Calculated properties

RuMnScSi2 in No. 119 | r2SCAN | density of states within about 0.2 eV of the Fermi level 0.316 states/eV per atom | spin polarisation near the Fermi level 32.50 % | largest spin moment on one atom 3.047 μB
AlZn2CaSi, (100) slab, about 12 Å thick ({100} on the underlying tetragonal axes), with Li for the outermost Ca | HSE06 | density of states within about 0.2 eV of the Fermi level 0.197 states/eV per atom
Ti2Sn in I4/mmm, (001) surface, 18.0 Å film | HSE06 | density of states within about 0.2 eV of the Fermi level 0.772 states/eV per atom
Al2CuPd6(100) slab in No. 69, 4.0 Å film | r2SCAN (remark: doubtful) | density of states within about 0.2 eV of the Fermi level 0.494 states/eV per atom
ordered Mg0.2Zn0.8Zr(110) slab in No. 123, 9.4 Å film | HSE06 | density of states within about 0.2 eV of the Fermi level 0.617 states/eV per atom
ilmenite TiCoO3 | PBEsol | density of states within about 0.2 eV of the Fermi level 0.671 states/eV per atom | spin polarisation near the Fermi level -100 % | largest spin moment on one atom 2.509 μB [measured: ordered moment = 3.08 μB (ilmenite, for Co, 1.5 K, neutron powder diffraction)]
Ga4Mn5V in No. 123 | PBEsol | density of states within about 0.2 eV of the Fermi level 0.687 states/eV per atom | spin polarisation near the Fermi level -37.43 % | largest spin moment on one atom 2.381 μB
W3TaN4(11-20) slab in No. 187, 7.2 Å film | r2SCAN | density of states within about 0.2 eV of the Fermi level 0.403 states/eV per atom
V2Sc(101) slab in No. 139, 9.0 Å film | MS1 | density of states within about 0.2 eV of the Fermi level 1.055 states/eV per atom
IrMg2Si2(100) slab in No. 127, 12.4 Å film | PBEsol | density of states within about 0.2 eV of the Fermi level 0.436 states/eV per atom
Ir5Mo(110) slab in No. 12, 10.4 Å film | r2SCAN+SOC | density of states within about 0.2 eV of the Fermi level 0.968 states/eV per atom
Pt5Fe(110) slab in No. 123, 7.7 Å film | r2SCAN (remark: doubtful) | density of states within about 0.2 eV of the Fermi level 0.974 states/eV per atom
ordered Ba0.75Sr0.25 in No. 63 | PBEsol | density of states within about 0.2 eV of the Fermi level 1.196 states/eV per atom
Zr3Mn3Ge2Si in P-62m | LDA | density of states within about 0.2 eV of the Fermi level 0.684 states/eV per atom | spin polarisation near the Fermi level 16.51 % | largest spin moment on one atom 2.759 μB
ZnBaGe3(100) slab in No. 107, 4.7 Å film | r2SCAN (remark: doubtful) | density of states within about 0.2 eV of the Fermi level 0.518 states/eV per atom
PdTaF6 in C2/m, sheet, 2 layers | r2SCAN | density of states within about 0.2 eV of the Fermi level 0.584 states/eV per atom
Zr2HfSe2Te4 in No. 8, 2D sheet, 2 layers | r2SCAN | density of states within about 0.2 eV of the Fermi level 0.138 states/eV per atom
NiAuSb in No. 216 | LDA | density of states within about 0.2 eV of the Fermi level 0.547 states/eV per atom | mean Fermi velocity 7.182 10⁵ m/s
Al2AuTi3(010) slab in No. 65, 11.7 Å film | MS-PBEl | density of states within about 0.2 eV of the Fermi level 1.145 states/eV per atom
NbTaSi(110) slab in No. 69, 8.8 Å film | r2SCAN | density of states within about 0.2 eV of the Fermi level 0.669 states/eV per atom
Al4CoRu3(100) slab in No. 139, 6.2 Å film | PBEsol+SOC | density of states within about 0.2 eV of the Fermi level 0.908 states/eV per atom | largest spin moment on one atom 1.041 μB | largest orbital moment on one atom, in size 0.121 μB
Zr2Ti3C2N3(100) slab in No. 12, 13.5 Å film | r2SCAN | density of states within about 0.2 eV of the Fermi level 0.359 states/eV per atom
Zr2TaGe2 in P4/mbm | HISS | density of states within about 0.2 eV of the Fermi level 0.295 states/eV per atom
Nb2TiSe6 in C2/m, sheet, 2 layers | LDA | density of states within about 0.2 eV of the Fermi level 0.603 states/eV per atom
Al3Ir(010) slab in No. 63, 9.5 Å film | HSE06 | density of states within about 0.2 eV of the Fermi level 0.264 states/eV per atom
Al4Ga2Ba in No. 65 | PBEsol (remark: doubtful) | density of states within about 0.2 eV of the Fermi level 0.337 states/eV per atom
Sc3SiTe2(010) slab in No. 12, 6.0 Å film | r2SCAN+SOC | density of states within about 0.2 eV of the Fermi level 0.545 states/eV per atom
Ag4Pt5 in No. 139 | r2SCAN+SOC | density of states within about 0.2 eV of the Fermi level 0.619 states/eV per atom
PtPd8 in I4/mmm, (001) surface, 7.8 Å film | BEEF-vdW | density of states within about 0.2 eV of the Fermi level 2.046 states/eV per atom
Ba8Ca in I4/mmm | PBEsol | density of states within about 0.2 eV of the Fermi level 1.648 states/eV per atom
Sc4SiPS2(100) slab in No. 119, 13.1 Å film | r2SCAN | density of states within about 0.2 eV of the Fermi level 0.229 states/eV per atom
Fe2Ge, (10-10) slab, about 11 Å thick, with Co for the outermost Fe | PBEsol | density of states within about 0.2 eV of the Fermi level 0.775 states/eV per atom | spin polarisation near the Fermi level -54.35 % | largest spin moment on one atom 2.430 μB